Computed values

Compound	Space group	Case	Method	Remark	Result	experimental value
ordered AlSe0.75S0.25	No. 156	on the lattice of Ga4Se3S	PBE+D3(BJ)	-	Voigt–Reuss–Hill shear modulus 21.29 GPa; Young's modulus (Voigt–Reuss–Hill average) 52.85 GPa; single-crystal elastic constant C11 91.49 GPa; single-crystal elastic constant C12 24.63 GPa; single-crystal elastic constant C13 13.10 GPa	-
aluminum arsenide	-	-	PET-OMat-S (machine-learned potential)	-	cell volume per atom 23.6 Å^3/atom	volume = 22.67 Å³/atom (diffraction)
PtHfS2Se2	No. 10	-	PBE+D3(BJ)	-	cell volume per atom 20.7 Å^3/atom	-
ordered Ta0.5Nb0.5N	No. 25	-	DFT-LDA	doubtful: it includes the strain energy of another functional's geometry	formation energy per atom -1.56 eV per atom	-